Calculated properties

compound & symmetry & method & ΔEf [eV atom⁻¹] & measured \\
\hline
stetindite (CeSiO4) & - & r2SCAN & -3.35 & formation enthalpy -1972 kJ/mol, or -3.406 eV/atom (powder, 298 K, oxide melt solution calorimetry) \\
CdIn5S8 & F-43m, #216 & r2SCAN & -0.74 & - \\
SrTa6O16 & Amm2, #38 & r²SCANh & -3.18 & - \\
CsAs3O8 & C2/c & HSE06 & -1.36 & - \\
Sr3In2Ge & Cmcm, #63 & r2SCAN & -0.62 & - \\
Nb8In & I4/mmm & r2SCAN & -0.01 & - \\
ZrSnS3 & Pnma, #62 & HSE06+D3 & -1.27 & - \\
β-Hf2O(PO4)2 & - & r2SCAN & -3.12 & - \\